{"formula": "zinc-blende ZnS", "case": "+1% uniaxial strain along [110]", "xc": "Stillinger-Weber (force field)", "strain energy per atom [meV/atom]": 0.357, "σ (uniaxial, tension positive) [GPa]": 0.582}
{"formula": "TiH2", "sg": "P42/mnm", "xc": "PBEsol", "remark": "doubtful: it relaxed to a cell whose proportions differ from the given one's by over 8%", "(ρλ)_c [10⁻¹⁶ Ω m²]": 28.71, "E − E_fluorite [meV/atom]": 240.7}
{"formula": "HgCdSeTe", "sg": "Pmm2", "xc": "PBEsol", "Voigt–Reuss–Hill shear modulus [GPa]": 14.00, "Hill-averaged Young's modulus [GPa]": 38.14, "Poisson's ratio (Hill)": 0.362, "longitudinal wave speed cL in a polycrystal [km s⁻¹]": 3.075, "transverse elastic wave velocity in the polycrystal [km s⁻¹]": 1.429, "θD from the mean sound velocity [K]": 151.8}
{"formula": "cadmium(II) oxide", "sg": "Fm3̄m", "xc": "WC", "remark": "doubtful", "density of states within about 0.2 eV of the Fermi energy [states/eV per atom]": 0.044}
{"formula": "Cu3Au-type ScPt₃", "xc": "optB88-vdW", "density of states within about 0.2 eV of the Fermi energy [states/eV per atom]": 0.729, "Fermi velocity averaged over the Fermi surface [10⁵ m/s]": 3.786}
{"formula": "beryllium", "sg": "P6₃/mmc", "case": "at 2.5 GPa", "xc": "PBEsol", "lowest zone-centre optic mode frequency (negative when imaginary) [cm-1]": 476.6, "phonon-induced electrical resistivity in the c direction at 300 K [μΩ-cm]": 4.010, "λe-ph": 0.161, "experiment": "Be (P63/mmc) at ambient pressure: resistivity = 3.57 μΩ cm (along c, 298 K), electron–phonon coupling constant = 0.23 (by McMillan's formula, from Tc and Debye temperature, mu* = 0.1)"}
{"formula": "fluorite cadmium(II) fluoride", "sg": "Fm3̄m", "xc": "PET-OMAD-S (machine-learned potential)", "incompressibility [GPa]": 106, "experiment": "bulk modulus = 105.4 GPa (fluorite, 295 K, adiabatic, ultrasonic pulse)"}
{"formula": "B2 MgY", "sg": "Pm-3m", "xc": "AM05", "volume [Å³ per atom]": 26.8, "experiment": "volume = 27.20 Å³/atom (diffraction)"}
{"formula": "Li2MgAg3", "sg": "P-3m1", "xc": "PBEsol", "longitudinal wave speed cL in a polycrystal [km s⁻¹]": 3.587, "transverse elastic wave velocity in the polycrystal [km s⁻¹]": 1.670, "θD from the mean sound velocity [K]": 222.0}
{"formula": "Al3 N1 P2", "sg": "P3m1", "xc": "PET-OMAD-S (machine-learned potential)", "Voigt–Reuss–Hill shear modulus [GPa]": 43.69, "Hill-averaged Young's modulus [GPa]": 114.2, "single-crystal elastic constant C11 [GPa]": 150.7, "single-crystal elastic constant C12 [GPa]": 64.90, "single-crystal elastic constant C13 [GPa]": 62.18, "single-crystal elastic constant C33 [GPa]": 219.4}
{"formula": "C2 Ca1 K2 O6", "sg": "R3̄m", "xc": "MACE-MPA-0 (machine-learned potential)", "enthalpy of formation [eV per atom]": -2.19}
{"formula": "B3 beryllium selenide", "xc": "HSE06@PBE", "calculated bandgap energy [eV]": 3.44, "experiment": "band gap = 4.2 eV"}